- ZnAl2Se4 (space group I-4): DFT-r2SCAN calculated energy band gap 2.9 eV; vs experiment: band gap 3.52 eV (13 K, optical energy gap)
- argutite (germanium oxide), (100) face, 6.6 Å film: DFT-PBEsol calculated energy band gap 2.3 eV; vs experiment: bulk GeO2 (rutile, P42/mnm): band gap 4.68 eV (10 K, optical absorption)
- MoSSe (space group P6$_3$mc): PBE0@PBE calculated energy band gap 1.8 eV; vs experiment: MoSSe (Janus 1H monolayer, P3m1): optical gap 1.75 eV (monolayer, 77 K, photoluminescence)
- ordered Cs$_{0.75}$K$_{0.125}$Rb$_{0.125}$Br$_{0.5}$I$_{0.5}$ (space group C2/m): PBEsol+D3(BJ) calculated energy band gap 4.0 eV
- Au$_3$Li (space group Pm$\bar{3}$m), (111) face, 4.6 Å film: revPBE calculated energy band gap 0.0 eV
- CaI$_2$ (calcium iodide) (space group Pnnm): HSE06@PBE calculated energy band gap 4.7 eV; vs experiment: CaI2 (P-3m1): band gap 6.0 eV
- SiSn (space group P63mc): DFT-r2SCAN calculated energy band gap 0.5 eV
- 2H-tungsten disulphide: HSE06@PBE calculated energy band gap 1.5 eV; vs experiment: band gap 1.35 eV (indirect, bulk)
- c-boron nitride, (110) face, 6.4 Å film: DFT-PBEsol calculated energy band gap 2.1 eV; vs experiment: bulk BN (zincblende, F-43m): band gap 6.4 eV (300 K)
- InSSe$_2$Y (space group R3m), atomically thin sheet, 3 layers: PBE+D3(BJ) calculated energy band gap 0.2 eV
- 1T-hafnium diselenide: DFT-HSE06 calculated energy band gap 0.9 eV; vs experiment: band gap 1.13 eV (CdI2 type, indirect, optical absorption)
- ordered Zr$_{0.5}$Ti$_{0.5}$O$_2$, (001) slab, about 8 Å thick ({001} on the underlying tetragonal axes): TPSS calculated energy band gap 2.6 eV